First-principles data

With HSE06, we obtain for lanthanum phosphate (space group I41/a, No. 88) a calculated direct band gap of 6.98 eV and a calculated band gap including spin-orbit coupling of 6.87 eV. Experimentally, LaPO4 (P21/c) has an optical gap of 8.0 eV (host exciton creation energy near 10 K).
With r2SCAN+U, we obtain for Li2VWO6 (space group P1, No. 1) a ΔHf of -2.38 eV atom⁻¹.
With r²SCAN, we obtain for Y3Ga4Al4 (space group Immm, No. 71) an imaginary part of the dielectric constant due to interband transitions at 0.5 eV of 94, an imaginary part of the dielectric constant due to interband transitions at 0.75 eV of 62, an imaginary part of the dielectric constant due to interband transitions at 1 eV of 42, an imaginary part of the dielectric constant due to interband transitions at 1.25 eV of 26, an imaginary part of the dielectric constant due to interband transitions at 1.5 eV of 26 and an imaginary part of the dielectric constant due to interband transitions at 2 eV of 26.
With r²SCAN, we obtain for Ca3Rh4Ge13 (space group Pm-3n, No. 223) a NN Rh–Ge separation of 2.49 Å, a distance between nearest germanium atoms of 2.60 Å and a NN Ca–Ge separation of 3.18 Å.
Calculations on CsUSe2 (space group R-3m, No. 166) with r2SCAN+rVV10 yield an EF-referenced center of mass of the occupied Se 4p partial DOS of -3.53 eV.
With r²SCAN, we obtain for Ba2Au12Al7 (space group P-6, No. 174) an occupation n_5p per Ba atom of 6.0, an EF-referenced center of mass of the occupied Ba 5p partial DOS of -13.47 eV, an occupation n_5d per Au atom of 9.7, an EF-referenced center of mass of the occupied Au 5d partial DOS of -5.19 eV, an occupation n_3p per Al atom of 2.5 and an EF-referenced center of mass of the occupied Al 3p partial DOS of -3.94 eV.
With r²SCAN, we obtain for Mg4Pd3Ag (space group R-3m, No. 166) an imaginary part of the dielectric constant due to interband transitions at 0.5 eV of 37, an imaginary part of the dielectric constant due to interband transitions at 0.75 eV of 9.6, an imaginary part of the dielectric constant due to interband transitions at 1 eV of 4.1, an imaginary part of the dielectric constant due to interband transitions at 1.25 eV of 2.5, an imaginary part of the dielectric constant due to interband transitions at 1.5 eV of 1.9 and an imaginary part of the dielectric constant due to interband transitions at 2 eV of 3.3.
Calculations on Ca3Pd8Zn (space group R3m, No. 160) with r²SCAN yield an average Bader volume per Ca atom of 13.3 Å3, an average Bader volume per Pd atom of 20.1 Å3 and an average Bader volume per Zn atom of 17.3 Å3.
With r2SCAN+rVV10, we obtain for Rb3P2Br9 (space group P-3m1) a distance to the convex hull of 0.0 meV/atom, a cohesive energy Ec of 2.73 eV atom⁻¹ and a density of 3.99 g/cm3.
Calculations on zirconium monosulfide (space group I41md, No. 109) with r²SCAN yield a shear elastic modulus of 97.9 GPa, an elastic modulus of 241 GPa, a Poisson's ratio of 0.23, a density of 5.72 g/cm3, a bulk modulus B of 147 GPa and an A^U of 0.15.
With r²SCAN, we obtain for Y2MgPtO6 (space group P21/c, No. 14) a C44 of 93.8 GPa, a C55 of 63.4 GPa, a C66 of 100 GPa, a C15 of -6.9 GPa, a C25 of -8.1 GPa and a C35 of 17.5 GPa.
With r²SCAN, we obtain for Ag4Au3 (space group Immm, No. 71) a C44 of 41.3 GPa, a C55 of 15.9 GPa and a C66 of 40.5 GPa.